DFT results

MgZnO2 (space group P3m1) (+1.5% uniaxial strain along [11-20]) was studied in MACE-MPA-0 (machine-learned potential), where its volume equals 12.3 Å3/atom.
Within PET-OMat-S (machine-learned potential), Co2PtNiSi4 (space group Pm) is found to have a volume of 12.8 Å3/atom.
Pt (at 6 GPa) was studied in SCAN, where its volume equals 14.6 Å3/atom. In experiments on Pt (Fm-3m) at ambient pressure, the volume is 15.09 Å³/atom (diffraction).
HgZn<sub>2</sub>MgSe<sub>4</sub> (space group Pmm2, #25) ((001) in-plane biaxial strain of -0.5%) was studied in GGA-PBE, where its volume equals 26.0 Å3/atom.
NbHfC<sub>2</sub> (space group P4/mmm, #123) was studied in WC, where its volume equals 11.6 Å3/atom.
Within GGA-PBEsol, 2H-MnBaO<sub>3</sub> (space group P6<sub>3</sub>/mmc, #194) (at 4.5 GPa) (remark: not the ground state) is found to have a volume of 12.9 Å3/atom. Experiment gives MnBaO3 (P63/mmc) at ambient pressure a volume of 13.54 Å³/atom (diffraction).
Cd<sub>5</sub>Se<sub>3</sub>Te<sub>2</sub> (space group Imm2, #44) was studied in bond-order (force field), where its volume equals 30.0 Å3/atom.
Within rev-vdW-DF2, ReZrS<sub>2</sub>Te<sub>2</sub> (space group P-6m2, #187) is found to have a volume of 22.7 Å3/atom.
A15 Nb<sub>3</sub>Ge was studied in GGA-PBEsol, where its volume equals 16.6 Å3/atom. Experiment gives Nb3Ge (Pm-3n) a volume of 17.25 Å³/atom (diffraction).
NiRuMo<sub>6</sub> (space group Pm-3, #200) was studied in GGA-PBEsol, where its volume equals 14.6 Å3/atom.
Within MACE-MPA-0 (machine-learned potential), Sn<sub>2</sub>Pb<sub>2</sub>SeTe<sub>3</sub> (space group Pmmm, #47) is found to have a volume of 32.9 Å3/atom.
Within GGA-PBEsol, CaCl2-type CaBr<sub>2</sub> (space group Pnnm, #58) ((100) in-plane biaxial strain of +2.4%) is found to have a volume of 32.6 Å3/atom. Experimentally, unstrained CaBr2 (Pnnm) has a volume of 32.74 Å³/atom (diffraction).
AlGa<sub>2</sub>P<sub>3</sub> (space group P3m1, #156) was studied in PET-OMat-S (machine-learned potential), where its volume equals 20.9 Å3/atom.
Within PET-OMat-S (machine-learned potential), zinc-blende NbN (space group F-43m, #216) is found to have a volume of 13.7 Å3/atom. In the lab, NbN (Fm-3m) shows a volume of 10.47 Å³/atom (diffraction).
Within LDA, GeSi<sub>3</sub>O<sub>8</sub> (space group C2/m, #12) is found to have a volume of 8.1 Å3/atom.
Ti<sub>2</sub>LaNaO<sub>6</sub> (space group Fm-3m, #225) (at 12 GPa) was studied in PET-MAD-S 1.6 (machine-learned potential), where its volume equals 10.9 Å3/atom.
Within GGA-PBE, In<sub>2</sub>NAs (space group P3m1, #156) is found to have a volume of 22.2 Å3/atom.
MnTe (space group Fm-3m, #225) was studied in MACE-MPA-0 (machine-learned potential) (remark: not the ground state), where its volume equals 24.2 Å3/atom. In the lab, MnTe (P63/mmc) shows a volume of 25.20 Å³/atom (diffraction).
β-PbF<sub>2</sub> was studied in r²SCAN, where its volume equals 17.2 Å3/atom. When it is measured, the volume is 18.02 Å³/atom (diffraction).
h-BN (space group P6<sub>3</sub>/mmc, #194) (at 1.5 GPa) was studied in r2SCAN+rVV10, where its volume equals 8.6 Å3/atom. When BN (P63/mmc) at ambient pressure is measured, the volume is 9.04 Å³/atom (diffraction).
Within MACE-MPA-0 (machine-learned potential), BiCuCs<sub>2</sub>F<sub>6</sub> (space group Fm-3m, #225) is found to have a volume of 19.9 Å3/atom.
Within GGA-PBE, ZrHfCN (space group R3m, #160) is found to have a volume of 12.4 Å3/atom.
Within MACE-MPA-0 (machine-learned potential), Rb<sub>2</sub>FBr (space group P4/mbm, #127) (+0.5% [100] uniaxial strain) is found to have a volume of 32.6 Å3/atom.
Within SevenNet-0+D3(BJ) (machine-learned potential), Ga<sub>4</sub>P<sub>2</sub>AsSb (space group Pmm2, #25) ((100) in-plane biaxial strain of -2%) is found to have a volume of 22.0 Å3/atom.